formula & space group & functional & calculated electronic band gap [eV] & observed \\
\hline
cotunnite (PbCl2) & Pnma, orthorhombic & HSE06 & 4.84 & band gap 4.86 eV (probably a direct gap, at an unstated temperature, from optical spectra, on microcrystals embedded in NaCl) \\